Computed values

compound, space group, functional, remark, ΔHf [eV atom⁻¹], observed
Pt2AgIrCu4Al12, Cm, hybrid DFT (HSE06), -, -0.53, -
BrPoSc, "Pmmn, no. 59", BEEF-vdW, -, -1.34, -
RhAs₂ (rhodium diarsenide), "P2₁/c, no. 14", MS2, doubtful: it includes the strain energy of another functional's geometry, -0.57, -
Ba₂O₇Ta₂, "C2/m, no. 12", DFT-PBEsol, -, -2.96, -
Al₆AsNSb₄, "C2, no. 5", DFT (LDA), -, -0.30, -
MoV, "P4/nmm, no. 129", DFT (LDA), doubtful: it includes the strain energy of another functional's geometry, -0.09, -
Sc6Sn2O, P-3m1, MACE-MPA-0 (machine-learned potential), -, -1.09, -
Nb₅PtRu₆, "Immm, no. 71", hybrid DFT (HSE06), doubtful: it includes the strain energy of another functional's geometry, -0.43, -
CdHg4SeTe4, Imm2, DFT (r2SCAN), -, -0.28, -
ordered Cd₀.₅Zn₀.₅S, "Pmc2₁, no. 26", DFT-PBEsol, -, -0.73, -
Zn2WCu12, C2/m, PET-OMat-S (machine-learned potential), -, 0.15, -
Sc2CuGa2, C2/m, DFT (r2SCAN), -, -0.61, -
ordered TiTa₀.₅Nb₁.₅, "P1̄, no. 2", PET-OMat-S (machine-learned potential), -, 0.03, -
Ba₄SSeTe₂, "Pmm2, no. 25", PET-OMAD-S (machine-learned potential), -, -1.89, -
Zr3Al2, P42/mnm, hybrid DFT (HSE06), doubtful: it includes the strain energy of another functional's geometry, -0.46, "formation enthalpy = -0.5079 eV/atom (tetragonal Al2Zr3 type (tP20), 298 K, solution calorimetry in liquid Al)"
TiIrGe, Pnma, BEEF-vdW, doubtful: it includes the strain energy of another functional's geometry, -0.66, -
ScZn₆Zr₂, "P6/mmm, no. 191", vdW-DF2, doubtful: it includes the strain energy of another functional's geometry, -0.22, -
F₁₈NbTa₂Zn₃, "Immm, no. 71", PET-MAD-S 1.6 (machine-learned potential), -, -2.94, -
W3ReSSe7, Pm, DFT (r2SCAN), doubtful: it includes the strain energy of another functional's geometry, -0.52, -
Fe₈GaSc₃, "R3m, no. 160", hybrid DFT (HSE06), doubtful, -0.12, -
YAu3Ga2, C2/m, r2SCAN+SOC, doubtful: it includes the strain energy of another functional's geometry, -0.60, -
SrScHfPt2, I-4m2, DFT-PBEsol, -, -0.87, -
Cd₂OS, "Cm, no. 8", DFT-PBEsol, -, -0.79, -
Ga4AlPSb4, Imm2, DFT-PBEsol, -, -0.15, -